Computed values

Na4PdPtSe4 (Cm, #8) / SevenNet-0 (machine-learned potential) / shear modulus (VRH average): 10.57 GPa / isotropic Young's modulus in the Voigt–Reuss–Hill (VRH) scheme: 28.39 GPa / highest Γ-point phonon frequency of the simulation cell: 199.0 1/cm / isotropic Poisson ratio (VRH): 0.343 / polycrystalline P-wave velocity: 2.957 km/s / polycrystalline transverse sound velocity: 1.446 km/s
MgHgSe2 (Pmn21, #31) / r2SCAN meta-GGA / V/N: 25.7 Å^3/atom
RbOsF6 (R-3, #148) / r2SCANh / largest atomic spin magnetic moment: 1.708 μB
trigonal barium disilicide (P-3m1, #164) / r2SCAN meta-GGA / a-axis length: 4.057 Å / c-axis lattice parameter: 5.378 Å / D_calc: 4.190 g cm⁻³ / avg. NN distance rNN: 2.733 Å / mean Si–neighbor distance (3 nearest neighbors): 2.443 Å; vs experiment: a = 4.061, c = 5.293 Å (polycrystal, powder XRD), density = 4.26 g/cm³ (high-pressure form, EuGe2 type)
TaNi6Sn (P4/mmm, #123) / HSE06 hybrid DFT / V/N: 12.2 Å^3/atom
Rb2CdF2Cl2 (I4/mmm, #139) / vdW-DF3-opt2 / frequency of the lowest Γ-point optical mode (negative values denote imaginary frequencies): 54.72 1/cm
YZnNS (R-3m, #166) / PET-OMAD-S+D3(BJ) (machine-learned potential) / frequency of the lowest Γ-point optical mode (negative values denote imaginary frequencies): 59.32 1/cm
Ba2ZrPbO6 (Fm-3m), +0.5% uniaxial strain along [111] / WC / V/N: 15.1 Å^3/atom
MnCuZn6 (P4/mmm, #123), +1% biaxial strain in the (001) plane / HSE06 hybrid DFT / magnetic moment: 0.48 μB/atom
Ca2SnSe2S (Imm2, #44), +2.25% biaxial strain in the (001) plane / r2SCAN meta-GGA / a-axis length: 4.259 Å / unit-cell parameter b: 6.044 Å / c-axis lattice parameter: 12.40 Å / D_calc: 4.047 g cm⁻³ / avg. NN distance rNN: 2.931 Å / shortest Sn–neighbor distance in the first coordination shell: 2.967 Å
1T-vanadium disulfide (P-3m1, #164), -1.2% uniaxial strain along [11-20] / rVV10 / magnetic moment: 0.17 μB/atom
Mg3Ga3Si2TaO14 (P321, #150) / GGA-PBEsol (remark: without LO-TO splitting) / highest-frequency Γ mode without LO–TO splitting: 994 1/cm
Zn2TeSe (Cm), +2.4% biaxial strain in the (001) plane / r2SCAN meta-GGA (remark: without LO-TO splitting) / highest-frequency Γ mode without LO–TO splitting: 231 1/cm
In2BP3 (I-4m2), +3% uniaxial strain along [001], other dimensions held / SOGGA / theoretical band-gap energy: 0.22 eV
ZnO (P3m1), -2.4% biaxial strain in the (0001) plane / HSE06 hybrid DFT (remark: without LO-TO splitting) / highest-frequency Γ mode without LO–TO splitting: 596 1/cm; vs experiment: ZnO (P63mc): highest zone-centre phonon = 552 cm⁻¹ (the silent B1 mode, at 10 K, by inelastic neutron scattering, on a single crystal)
Cd2Mg3S2Te3 (R3m), +2% biaxial strain in the (0001) plane / HISS / theoretical band-gap energy: 1.90 eV